DFT results

Within PBEsol, ZrGeSi2O8 (space group P3m1) is found to have a volume of 20.8 Å³ per atom.

diamond-cubic germanium was studied in optB88-vdW, where its volume equals 24.4 Å³ per atom. In experiments on it, the volume is 22.63 Å³/atom (298 K, diffraction).

Within PBE, BaSr2Pb3O9 (space group P4/mmm) is found to have a volume of 16.5 Å³ per atom.

Within MACE-MPA-0 (machine-learned potential), KCrSe2 (space group R-3m) (+1% biaxial strain parallel to (0001)) is found to have a volume of 24.1 Å³ per atom.

half-Heusler NiMnSb (space group F-43m) (at 5 GPa) was studied in PBE, where its volume equals 16.8 Å³ per atom. As measured, NiMnSb (F-43m) at ambient pressure has a volume of 17.35 Å³/atom (diffraction).

Within PBEsol, MnZnS2 (space group Cm) (-1% biaxial strain in the (010) plane) is found to have a volume of 19.3 Å³ per atom.

Within PBE+D3(BJ), NbWS4 (space group Cm) (+1% biaxial strain parallel to (100)) is found to have a volume of 18.1 Å³ per atom.

Rb2YCuCl6 (space group Fm-3m) was studied in PET-OMat-S (machine-learned potential), where its volume equals 28.1 Å³ per atom.